Task: estimate the DFT-HSE06 result for monoclinic ordered MgAg₂SiSe₀.₅S₃.₅ [#6].
Answer: computed bandgap 2.5 eV

Task: estimate the DFT-PBEsol result for rhombohedral SrZnC₂O₆ [#148].
Answer: static k value 12

Task: estimate the DFT-HSE06 result for tetragonal YScGa [#129].
Answer: computed bandgap 0.0 eV

Q: What does PET-OMAD-S (machine-learned potential) give for hexagonal TiVC₂ [#187]?
A: The atomic volume is 11 A^3/atom.

Q: What does RPA@r2SCAN give for monoclinic VPd [#10]?
A: The heat of formation is -0.2 eV atom⁻¹.

Task: estimate the vdW-DF-cx result for tetragonal YZr₂Al [#123] (remark: doubtful: it includes the strain energy of another functional's geometry).
Answer: heat of formation -0.2 eV atom⁻¹

Q: What does DFT-r2SCAN give for Na2HgSnS4 [I-4]?
A: The direction-averaged hole mass mh (harmonic mean) is 0.750 m0, the isotropic shear modulus μ (Hill approximation) is 8.21 GPa, the modulus of elasticity (Hill average) is 22.62 GPa, the elastic constant C11 is 51.03 GPa, the elastic constant C12 is 28.42 GPa and the elastic constant C13 is 29.88 GPa.

Q: What does r2SCAN+rVV10 give for MAX-phase Mo₂GaC?
A: The density of electronic states g(E) within roughly 0.2 eV on either side of the Fermi level is 0.527 states/eV per atom.

Q: What does PET-OMat-S+D3(BJ) (machine-learned potential) give for hexagonal BaBr₂ (uniaxial strain ε = +1.5% along [1-100])?
A: The atomic volume is 34 A^3/atom.
Experimentally, unstrained BaBr2 (Pnma) has a volume of 33.90 Å³/atom (diffraction).

Task: estimate the r2SCAN+D3(BJ) result for monoclinic HSbS₂ [#12] (+2.4% isotropic strain within the (010) plane) (remark: without LO-TO splitting).
Answer: ω_max(Γ) 2609 cm-1

Q: What does r2SCAN+SOC give for orthorhombic W₃TiC₄ [#38]?
A: The density of electronic states g(E) within roughly 0.2 eV on either side of the Fermi level is 0.538 states/eV per atom.

Task: estimate the rVV10 result for monoclinic ScInS₃ [#11] (+1.5% uniaxial deformation along [010], cell otherwise fixed).
Answer: frequency of the lowest Γ-point optical mode (negative values denote imaginary frequencies) 28.42 cm-1